Computed values

Within r²SCAN+DMFT at 600 K with a fixed double counting, Fe2 Ge1 (P-62m) is found to have a DMFT luminous transmittance of a 10 nm thick metallic film of 28 %, a band gap in the paramagnetic state (DMFT optics) of 0.0 eV, a ∫σ_DMFT(ω)dω/∫σ_band(ω)dω for ħω below 0.5 eV of 69 %, a DMFT-calculated linear absorption coefficient for 5000 nm light of 25.4 per μm, a R(5000 nm) from DMFT of 82 % and a solar-weighted absorptance of a smooth, flat surface from dynamical mean-field theory of 45.2 %.

C2 Li2 (Immm) was studied in r²SCAN+rVV10, where its volume per atom equals 11.5 Å3/atom. In experiments on C2 Li2 (Immm), the volume is 11.99 Å³/atom (diffraction).